crystal, symmetry, case, functional, remark, result, measured
Sc2Cu2Sn, P4/mbm, "(100) facet, 3.5 Å thick", DFT-HSE06, -, computed band gap 0.00 eV, -
Y2RuAgC, P4/mmm, -, optB88-vdW, -, density of states within about 0.4 eV of the Fermi level 0.458 states/eV per atom, -
LiBaP, P-6m2, -, HISS, -, computed smallest direct gap 1.600 eV, -
PdNi2Si4, R-3m, -, SevenNet-l3i5 (machine-learned potential), without LO-TO splitting, highest zone-center phonon frequency 357 cm⁻¹, -
TiAgIn, C2/m, "(100) surface, 14.3 Å film", DFT (LDA), -, net magnetic moment 0.04 μB per atom, -
HgZnSe2, I-42d, "Cu incorporated on the Hg sublattice (Cu_Hg), site fraction 1/10", DFT-r2SCAN, -, lattice constant a 5.909 Å; lattice constant c 11.61 Å; mean distance from the doped site to its 4 nearest neighbours 2.429 Å; change in volume per atom -1.905 %, -
wurtzite CdTe, P63mc, "V substituting for Cd, 1 in 18", DFT-r2SCAN, "doubtful: the run may have ended in a false, metastable or unconverged electronic or spin state", substitution energy 1.09 eV, -
SnI2O6F2, P2_1, "neutral F vacancy defect (Vac_F) (site 2 of 2), periodic cell with 44 atoms", rVV10, doubtful: the cell isn't fully relaxed, net spin moment of the cell 0.998 μB; largest spin moment on one atom 0.130 μB, -
disodium peroxide, Immm, "(010) facet, 14.5 Å thick", DFT-HSE06, -, computed band gap 3.01 eV, -
2H-vanadium(IV) selenide, -, "2D form, 2 layers thick", rVV10, -, work function 5.46 eV, "VSe2 (P-3m1): work function 5 eV (film, 1 layer, 300 K, synchrotron photoemission)"
GeN3Br, P21/m, -, DFT-r2SCAN, -, volume 18.9 Å³ per atom, -
Sc5ZrAu4, P4/mmm, -, DFT-r2SCAN, -, formation energy -0.70 eV per atom, -
Mn8Si, I4/mmm, "neutral Mn vacancy (next to 11 Mn and 1 Si), 27-atom cell", PBEsol+DMFT, -, largest lasting moment of a d shell in the paramagnet 1.374 μB; largest instantaneous moment of a d shell 2.380 μB, -
Pt7SbS8, P1, mid pair, PET-OMat-S (machine-learned potential), -, interaction energy of the pair (negative for attraction) 0.676 eV, -
Cs3Ag3P2, R-3m, "Cd substituting for Ag, 1 in 12", r²SCAN+D4, -, computed widest gap near the Fermi level 1.637 eV; computed gap between filled and empty levels 0.000 eV, -
molybdenum hemicarbide, P-31m, "Mg incorporated on the Mo sublattice (Mg_Mo), site fraction 1/18", HSEsol, -, density of states within about 0.4 eV of the Fermi level 0.420 states/eV per atom, -
HgPF6Br, -, "In substituting for Hg in a sheet, 25% In", DFT-r2SCAN, doubtful, work function 7.53 eV, -
Ba3AsPO2Se6, P3m1, -, DFT-HSE06, -, mean electron effective mass 0.36 electron masses, -
CaZnAs, C2/m, "(010) surface, 4.2 Å film", r²SCAN+rVV10, -, ionization potential 3.15 eV, -
HfZrGe2, Pmc2_1, "(010) facet, 10.7 Å thick", HISS, -, work function 3.87 eV, -
Hf2WGa2, P4/mbm, "(100) surface, 6.9 Å film", DFT-r2SCAN, -, surface energy 2.50 J/m², -
ZrPdNiSn, F-43m, "Nb incorporated on the Zr sublattice (Nb_Zr), site fraction 1/8", PET-MAD-S 1.6 (machine-learned potential), -, substitution energy 1.46 eV, -
fluorite-type radium difluoride, -, "(311) facet, 9.5 Å thick", HISS, -, electron affinity 0.98 eV, -
TiNiAl6, C2/m, -, DFT-PBEsol, -, volume 14.8 Å³ per atom, -
dicalcium cuprate, Immm, "P incorporated on the Cu sublattice (P_Cu), site fraction 1/5", DFT-HSE06, -, substitution energy -2.75 eV, -
4Hc-tantalum(IV) selenide, P6_3mc, -, r²SCAN+rVV10, -, density of states within about 0.4 eV of the Fermi level 0.651 states/eV per atom, -
Y8C3NSe4, R-3m, "Zr incorporated on the Y sublattice (Zr_Y) (next to 2 C and 1 N), 3.12% Zr-doped", DFT-r2SCAN, -, lattice constant a 7.472 Å; lattice constant c 19.58 Å; mean distance from the doped site to its 3 nearest neighbours 2.289 Å; change in volume per atom -0.528 %, -
Sc5In2GaN8, Cm, "neutral In vacancy defect (Vac_In) (site 2 of 2), periodic cell with 32 atoms", DFT-r2SCAN, -, mean outward shift of the defect site's first shell of neighbours 0.063 Å; largest shift of a host atom 0.134 Å, -
Sr6AgIn, C2/m, "neutral Ag vacancy, 32-atom cell, from the pure elements", DFT-PBEsol, -, formation energy 0.65 eV, -
Ca2IrZn6, P-3m1, "(10-10) facet, 9.6 Å thick", DFT-r2SCAN, -, work function 2.89 eV, -
HfNb2CN2, I4mm, "(100) surface, 9.4 Å film", HISS, -, density of states within about 0.2 eV of the Fermi level 0.228 states/eV per atom, -
Sn5BiSe6, C2/m, -, DFT-PBEsol, -, density of states within about 0.4 eV of the Fermi level 0.293 states/eV per atom; shear modulus (Hill average) 16.25 GPa; Young's modulus (Hill average) 44.34 GPa; Poisson's ratio (Hill average) 0.364; longitudinal speed of sound in a polycrystal 3.377 km/s; transverse speed of sound in a polycrystal 1.562 km/s, -